Computed values

WC gives BaCa2PbO (P4/mmm, #123) a volume of 26 Å³ per atom. LDA predicts that WMo3O8 (P-6m2, #187) has an electron band mass of 0.64 mₑ. GFN1-xTB (tight binding) gives AlGa2PAs2 (Imm2) a lowest optical-branch frequency at the BZ center (negative for an imaginary mode) of 63.61 cm-1. rev-vdW-DF2 gives MnPS3 (C2/m, #12) (+2.4% biaxial strain in the (001) plane, other dimensions held) a maximum spin magnetic moment on a single atom of 4.202 μB, a strain-induced change in total energy of 8.801 meV atom⁻¹ and an average in-plane stress (σ_xx + σ_yy)/2 (tensile > 0) of 2.958 GPa. Measurements on unstrained MnPS3 (C2/m) find an ordered moment of 4.43 μB (for Mn, by neutron diffraction). LDA predicts that Li2SiO3 (Cmc2_1, #36) (-2.4% biaxial strain in the (100) plane) has a unit-cell edge length a of 9.421 angstrom, a unit-cell parameter b of 5.165 angstrom, a unit cell dimension c of 4.501 angstrom, a ρ of 2.728 g/cm³, a mean nearest-neighbour distance of 1.699 angstrom and a shortest center-to-vertex distance in the Li coordination polyhedron of 1.868 angstrom. In experiments on Li2SiO3 (Cmc21), a = 9.36, b = 5.395, c = 4.675 Å (diffraction, on the paper's own axes). In experiments on unstrained Li2SiO3 (Cmc21), the density is 2.52 g/cm³. MACE-MPA-0 (machine-learned potential) predicts that Zn4STe2Se (Pmm2, #25) has a bulk modulus K of 51 GPa. PBE predicts that Pb5Zr3Ti2O15 (R3m, #160) has a unit-cell edge length a of 5.812 angstrom, a unit cell dimension c of 36.32 angstrom, a ρ of 7.715 g/cm³, a mean nearest-neighbour distance of 2.076 angstrom, a shortest center-to-vertex distance in the O coordination polyhedron of 1.877 angstrom and a longest center-to-vertex distance in the O coordination polyhedron of 2.460 angstrom. MACE-MPA-0 (machine-learned potential) predicts that Al4PSb2As (Pm, #6) has a Debye temperature derived from elastic moduli of 323.1 K. r2SCAN gives ThRu2Ge2 (I4/mmm, #139) a density of states within about 0.2 eV of the Fermi energy of 0.440 states/eV per atom, a Voigt–Reuss–Hill shear modulus of 77.70 GPa, an aggregate Young's modulus Y (VRH) of 201.1 GPa, an elastic tensor component C11 of 254.1 GPa, an elastic tensor component C12 of 143.5 GPa and an elastic tensor component C13 of 105.6 GPa. revPBE gives AuCu3-type LuPd3 a computed energy band gap of 0.0 eV. When LuPd3 (Pm-3m) is measured, the band gap is 0 eV (a metal, no gap). PBEsol gives TiBiRu2O6 (R3, #146) (+1% biaxial strain in the (11-20) plane) a computed energy band gap of 0.0 eV. WC predicts that ScGa2AlO6 (R3, #146) has a computed minimum direct band gap of 3.854 eV. MACE-MPA-0 (machine-learned potential) predicts that NaBiO2 (R-3m, #166) has a lowest optical-branch frequency at the BZ center (negative for an imaginary mode) of -46.98 cm-1. revPBE gives WVN2 (P3m1, #156) a density of states within about 0.2 eV of the Fermi energy of 0.863 states/eV per atom. PW91 gives fluorite-type CoSi2 (Fm-3m, #225) (remark: without LO-TO splitting) a highest phonon wavenumber at q = 0 (without LO–TO splitting) of 330 cm-1. SCAN gives Li2Be2AsSb (P-6m2) a formation energy of -0.3 eV per atom. r2SCAN gives TiTa2Si6 (C222, #21) (-3% uniaxial strain along [010], other dimensions held) a density of states within about 0.2 eV of the Fermi energy of 0.213 states/eV per atom, a strain-induced change in total energy of 16.77 meV atom⁻¹ and a uniaxial stress (tension positive) of -13.04 GPa. PBEsol predicts that WMo5N6 (C2/m, #12) has a density of states within about 0.4 eV of the Fermi energy of 0.460 states/eV per atom. PBEsol gives a two-dimensional structure of GeS2 (+3% uniaxial strain in its plane, at right angles to a shortest lattice vector) a strain-induced change in total energy of 7.630 meV atom⁻¹ and a uniaxial stress as force per unit width (positive for tension) of 2.190 N/m. PET-MAD-S 1.6 (machine-learned potential) predicts that Si3Ge2C3 (Cmm2, #35) (+1.5% biaxial strain in the (001) plane, other dimensions held) has a strain-induced change in total energy of 6.465 meV atom⁻¹ and an average in-plane stress (σ_xx + σ_yy)/2 (tensile > 0) of 4.973 GPa. PBEsol gives Al2PSb (P-4m2, #115) (+2.4% shear strain between [110] and [001]) a strain-induced change in total energy of 1.966 meV atom⁻¹ and a τ_shear of 1.072 GPa. r2SCAN predicts that In6NAs5 (P3m1, #156) has a formation energy of -0.2 eV per atom. vdW-DF-C09 predicts that Hf2ZrSSe5 (P3m1, #156) has an electron band mass of 0.51 mₑ. PBE predicts that ZnTe (F-43m) (-4.5% uniaxial strain along [110]) (remark: doubtful) has an ε(0) of 12. As measured, unstrained ZnTe (zincblende, F-43m) has a static permittivity of 9.86 (infrared lattice spectra). revPBE predicts that WMnZnAl9 (P-6m2, #187) has a total magnetic moment per atom of 0.1 μB/atom. LDA gives AgCuZrS3 (Cmcm, #63) an electron band mass of 0.34 mₑ. r2SCAN gives GaInO3 (R3m) a computed energy band gap of 0.9 eV. In experiments on GaInO3 (β-Ga2O3 type, C2/m), the band gap is 3.3 eV (approximate). PET-OMAD-S (machine-learned potential) predicts that Pb2CGe (P-4m2) (remark: without LO-TO splitting) has a highest phonon wavenumber at q = 0 (without LO–TO splitting) of 420 cm-1. r2SCAN+D3(BJ) gives Nb2WMoSe8 (Pmm2, #25) (-1% biaxial strain in the (010) plane) a density of states within about 0.4 eV of the Fermi energy of 0.472 states/eV per atom. PBE predicts that InAlSb2 (F-43m, #216) has a computed energy band gap of 0.5 eV. optB88-vdW gives TaNiGeSi (Pm) (remark: doubtful: it includes the strain energy of another functional's geometry) a formation energy of -0.2 eV per atom. PBE+D3(BJ) predicts that CdZnGa4O8 (C2/m, #12) (-0.5% biaxial strain in the (001) plane) has a computed minimum direct band gap of 0.739 eV.